SevenNet-0+D3(BJ) (machine-learned potential) run on carbon dioxide (CO₂) (No. 136), external pressure of 1.5 GPa (remark: doubtful: it relaxed to a cell whose proportions differ from the given one's by over 8%) finished: softest optical mode frequency at q = 0 (negative if unstable) = 101.1 cm-1
SevenNet-0+D3(BJ) (machine-learned potential) run on CaY₂ZrO₆ (No. 146) (remark: without LO-TO splitting) finished: highest Γ-point phonon frequency = 600 cm-1
r2SCAN+D3(BJ) run on C16H8N2 (P-1) finished: calculated direct band gap = 1.605 eV
TASK run on Pt₂CoAl₂ (No. 139) finished: density of states N(E) averaged over approximately EF ± 0.2 eV = 0.671 states/eV per atom, spin polarisation in the vicinity of the Fermi level = -62.50 %, maximum site-projected spin moment = 2.062 μB
DFT-PBEsol run on In3AlSb4 (R-3m) finished: density of states N(E) averaged over approximately EF ± 0.2 eV = 0.587 states/eV per atom
Stillinger-Weber (force field) run on Hg₄SSeTe₂ (No. 82), (100) in-plane biaxial strain of +0.8% finished: V/N = 30.1 Å³ per atom
EAM (force field) run on tetrataenite (NiFe) finished: V/N = 11.3 Å³ per atom; vs expt.: volume = 11.49 Å³/atom (diffraction)
MS2 run on TlIF₆ (No. 166) finished: harmonic mean of the directional hole effective masses = 4.090 m₀, optical transition energy (median) = 7.739 eV